Calculated properties

When monoclinic Pd₄Pt₃In in C2/m, monoclinic is calculated with r2SCAN, the width of hyperbolic range is 0.00 eV and the mean interband ε2 from 800 to 2500 nm is 58.
We ran r2SCAN on tetragonal SrCuAl₂Si in I4mm, tetragonal and found that its reflectance (450 nm) is 57 %, its reflectance (550 nm) is 52 %, its reflectance (633 nm) is 44 % and its reflectance (650 nm) is 43 %.
When tetragonal TiPd₂Al₃ in P4/mmm, tetragonal is calculated with r2SCAN, the shear modulus is 64.9 GPa, the Young's modulus is 170 GPa, the Poisson ratio is 0.31, the density is 6.36 g/cm³, the hydrostatic bulk modulus is 149 GPa and the universal anisotropy index is 1.7.
When TaCrGaC in P-3m1 is calculated with r2SCAN, the states at the Fermi level is 0.32 per eV per atom.
We ran r2SCAN+rVV10 on hexagonal CsNpSe₂ in P6₃/mmc, hexagonal and found that its hole mass (in the ab plane) is 0.97 m_e and its hole mass (along c) is 4.4 m_e.
We ran r2SCAN+rVV10 on monoclinic TlGeSbSe₃ in P2₁/m, monoclinic and found that its energy above hull is 45 meV/atom, its cohesive energy is 3.18 eV/atom, its density is 6.41 g/cm³ and its formation energy with spin-orbit coupling is -0.270 eV/atom.
We ran HSE06 on hexagonal InTe in P6₃/mmc, hexagonal and found that its computed least direct gap is 1.09 eV, its computed band gap with spin-orbit coupling is 0.89 eV and its computed least direct gap with spin-orbit coupling is 0.97 eV. When InTe (P63/mmc) is measured, the band gap is 2.1 eV (film, 1 layer, scanning tunnelling spectroscopy) and the band gap is 1.8 eV (film, 2 layers, scanning tunnelling spectroscopy).
When ErAu4 in I4/m is calculated with r2SCAN, the electrons per atom (filled shells, Er 5d) is 2.4, the band centre from the Fermi level (filled shells, Er 5d) is -3.39 eV, the electrons per atom (filled shells, Au 5d) is 9.7 and the band centre from the Fermi level (filled shells, Au 5d) is -4.67 eV.
We ran r2SCAN on tetragonal CaRu₂Sb₂ in I4/mmm, tetragonal and found that its absorption of a small sphere in water (400 to 700 nm) is 18 μm²/μm³ and its absorption of a small sphere in water (700 to 1350 nm) is 6.7 μm²/μm³.
When triclinic C₁₄H₂₈Co₃N₆O₂₀P₄ in P-1, triclinic is calculated with r2SCAN+rVV10, the shear modulus is 14.3 GPa, the Young's modulus is 36.7 GPa, the Poisson ratio is 0.28, the density is 2.21 g/cm³, the hydrostatic bulk modulus is 21.1 GPa and the universal anisotropy index is 4.4.
We ran r2SCAN on orthorhombic V₄W₃Al in Pmmm, orthorhombic and found that its log moment slope with log volume is 11.6 and its hydrostatic bulk modulus is 226 GPa.
When hexagonal CaTa₆Sn₆ in P6/mmm, hexagonal is calculated with r2SCAN, the field gradient Vzz (Ca) is -1.18 ×10²¹ V/m², the field gradient's asymmetry (Ca) is 0.00, the quadrupole coupling size (Ca) is 1.16 MHz, the highest NQR line (Ca) is 0.249 MHz, the field gradient Vzz (Ta) is 31.2 ×10²¹ V/m² and the field gradient's asymmetry (Ta) is 0.97.
When orthorhombic Ca₂Ni₂Ge₃ in Cmcm, orthorhombic is calculated with r2SCAN, the volume is 17.9 Å³/atom.
When tetragonal MgCoGe in P4/nmm, tetragonal is calculated with r2SCAN, the largest spin moment within a sphere is 0.36 μB.
When monoclinic Lu₂NiMnO₆ in P2₁/c, monoclinic is calculated with r2SCAN+U, the nearest neighbours (Mn–O) is 1.90 Å, the nearest neighbours (Ni–O) is 2.03 Å and the nearest neighbours (Lu–O) is 2.18 Å.
When orthorhombic TiFePd₄ in Cmmm, orthorhombic is calculated with r2SCAN, the nearest neighbours (Ti–Pd) is 2.65 Å and the nearest neighbours (Fe–Pd) is 2.66 Å.